Calculated properties

When the (10-10) surface plane of hexagonal Al<sub>3</sub>AsSb<sub>2</sub> (P6<sub>3</sub>mc) (film thickness 3.7 Å) is calculated with rSCAN, the electron affinity is 3.56 eV.
When the (11-20) surface plane of trigonal CGe<sub>3</sub>Sn<sub>2</sub> (P3m1) (film thickness 3.9 Å) is calculated with r2SCAN meta-GGA, the ionization energy is 4.72 eV.
We ran DFT-LDA on MgZn2Se2Te (Cmc21) and found that its calculated band gap is 1.25 eV.
When a neutral vacant Bi site (Va<sub>Bi</sub>) (site 2 of 4) in trigonal Bi<sub>4</sub>Sb<sub>2</sub>Se<sub>3</sub>Te<sub>6</sub> (P3m1) (vs. pure elements, 45 atoms/cell) is calculated with r2SCAN meta-GGA (remark: doubtful: it includes the strain energy of another functional's geometry), the formation energy is 2.90 eV.
We ran PET-OMat-S (machine-learned potential) on hexagonal Al<sub>6</sub>CoGa<sub>2</sub> (P-62m) and found that its formation energy is -0.17 eV per atom.
We ran r²SCAN+rVV10 on a neutral Co-on-Au antisite in Sr2CoAuN (P4/mmm) (30-atom cell) (remark: doubtful: the cells may be in different spin or electronic states, so their differences needn't come from the stated change) and found that its density of states within about 0.4 eV of the Fermi level is 0.441 states/eV per atom.
When a neutral Mn-on-V antisite (next to 1 Cr, 4 Mn and 9 V) in V4CrMn (P4/mmm) (24-atom cell, from the pure elements) is calculated with r2SCAN meta-GGA, the formation energy is 0.46 eV.
We ran MACE-MPA-0 (machine-learned potential) on orthorhombic ordered SnCdSTe<sub>0.25</sub>Se<sub>0.75</sub> (Fmm2) and found that its highest zone-centre vibration of the computed cell is 215.3 cm⁻¹ and its energy of mixing from SnCdSSe and SnCdSTe in the Pmmn structure is 3.467 meV/atom.
When Sc substituting for La (Sc<sub>La</sub>) in rhombohedral La<sub>2</sub>O<sub>12</sub>Y<sub>2</sub>Zr<sub>3</sub> (R-3) (1 of 4 replaced) is calculated with HSE06 hybrid DFT, the substitution energy is 0.31 eV.
We ran GGA-PBEsol on a neutral vacant Ti site (Va<sub>Ti</sub>) (site 3 of 4) in tetragonal AlCu<sub>3</sub>Ti<sub>4</sub> (P4mm) (vs. pure elements, 32 atoms/cell) and found that its formation energy is 2.69 eV.
We ran HISS on the (001) surface plane of monoclinic Al<sub>3</sub>Pt<sub>2</sub>Sr<sub>2</sub> (C2/m) (film thickness 6.5 Å) and found that its calculated band gap is 0.00 eV.
We ran BLYP on Bi substituting for Te (Bi<sub>Te</sub>) (site 2 of 3) in monoclinic ordered ZnSe<sub>0.5</sub>Te<sub>0.5</sub> (Cm) (1 of 9 replaced) (remark: doubtful: it includes the strain energy of another functional's geometry) and found that its substitution energy is 1.93 eV.
We ran WC on the (100) surface of SrAu2SiSe4 (I222) (16.4 Å film) (remark: doubtful: it includes the strain energy of another functional's geometry) and found that its surface energy is 0.41 J/m².
We ran HSE03 on hexagonal americium(III) chloride (AmCl<sub>3</sub>) (P6<sub>3</sub>/m) (remark: doubtful) and found that its calculated band gap is 1.99 eV.
We ran r²SCAN+rVV10 on monoclinic ordered ZrIrSi<sub>0.75</sub>Ge<sub>0.25</sub> (Pm) and found that its volume is 16.1 Å³ per atom.
When Al substituting for Cd in Cu2CdGeSe4 (Pc) (1 in 4) is calculated with HSE06 hybrid DFT (remark: doubtful), the calculated widest gap near the Fermi level is 0.855 eV. Measurements on undoped Cu2CdGeSe4 (I-42m) find a band gap of 1.14 eV (powder, external quantum efficiency edge).
We ran HSE06 hybrid DFT on monoclinic H<sub>6</sub>K<sub>3</sub>Sc (C2/m) and found that its electron effective mass is 0.74 electron masses.
When the (110) surface of ScCo (Pm-3m) (10.9 Å film) is calculated with PBEsol+DMFT, the largest lasting moment of a d shell in the paramagnet is 0.712 μB, the largest instantaneous moment of a d shell is 1.599 μB and the mass enhancement of the quasiparticles is 1.715.
When the (010) surface plane of orthorhombic Al<sub>3</sub>TaTi<sub>2</sub> (Cmmm) (film thickness 5.9 Å) is calculated with optB88-vdW, the work function is 4.22 eV.
When S substituting for B (S<sub>B</sub>) in tetragonal BCaPt<sub>3</sub> (P4mm) (1 of 8 replaced) is calculated with mBEEF (remark: doubtful: it includes the strain energy of another functional's geometry), the substitution energy is 0.13 eV.
We ran DFT-LDA on La4SiGeBr4 (P2/m) and found that its calculated band gap is 0.29 eV.
When the (101) surface plane of tetragonal Rh<sub>5</sub>Zn (P4/mmm) (film thickness 5.2 Å) is calculated with r²SCAN+D3(BJ)-ATM, the surface energy is 2.61 J/m².
When a (010) film of Mn2Ag2AlS6 (about 10 Å thick (on the ordered crystal's own axes), with Te for the outermost S) is calculated with r2SCAN meta-GGA, the magnetic moment is 0.45 μB per atom.
We ran PET-MAD-S 1.6 (machine-learned potential) on orthorhombic K<sub>2</sub>SSr<sub>2</sub>Te<sub>2</sub> (Immm) and found that its shear modulus (Hill average) is 11.85 GPa, its Young's modulus (Hill average) is 30.59 GPa, its highest zone-centre vibration of the computed cell is 263.3 cm⁻¹, its Poisson's ratio (Hill average) is 0.290, its longitudinal speed of sound in a polycrystal is 3.380 km/s and its transverse speed of sound in a polycrystal is 1.837 km/s.
When the (010) surface plane of monoclinic ordered Cd<sub>0.5</sub>Hg<sub>0.5</sub>Se (Cm) (film thickness 8.7 Å) is calculated with r2SCAN meta-GGA, the surface energy is 0.26 J/m².
We ran HSE06 hybrid DFT on Au substituting for Ti (Au<sub>Ti</sub>) (site 1 of 2) in rhombohedral La<sub>4</sub>O<sub>12</sub>Ti<sub>3</sub> (R-3) (1 of 6 replaced) and found that its lattice constant a is 5.599 Å, its lattice constant c is 26.27 Å, its mean distance from the doped site to its 6 nearest neighbours is 2.071 Å and its change in volume per atom is 1.898 %.
We ran r²SCAN+D3(BJ)-ATM on Cs substituting for Ba (Cs<sub>Ba</sub>) in cubic Ba<sub>2</sub>InO<sub>6</sub>W (Fm-3m) (1 of 8 replaced) and found that its density of states within about 0.4 eV of the Fermi level is 0.547 states/eV per atom.
We ran MACE-MPA-0 (machine-learned potential) on a neutral vacant Ga site (Va<sub>Ga</sub>) (10-fold site) in trigonal Ag<sub>2</sub>Al<sub>2</sub>Ga<sub>4</sub>Mg<sub>3</sub> (P-3m1) (vs. pure elements, 44 atoms/cell) and found that its formation energy is 0.38 eV.
We ran r²SCAN+rVV10 on Y2IrNi (Amm2) and found that its volume is 20.6 Å³ per atom.
We ran r2SCAN meta-GGA on trigonal CHfNbSn (P-3m1) and found that its lattice constant a is 3.303 Å, its lattice constant c is 14.05 Å, its density is 10.06 g/cm³, its mean distance to the nearest neighbour is 2.426 Å and its shortest distance between two atoms is 2.212 Å.
We ran GGA-PBEsol on tetragonal Ir<sub>8</sub>V (I4/mmm) and found that its volume is 13.9 Å³ per atom.
When BeZnS2 (I-42d) is calculated with MS0 (remark: doubtful: it includes the strain energy of another functional's geometry), the formation energy is -1.02 eV per atom.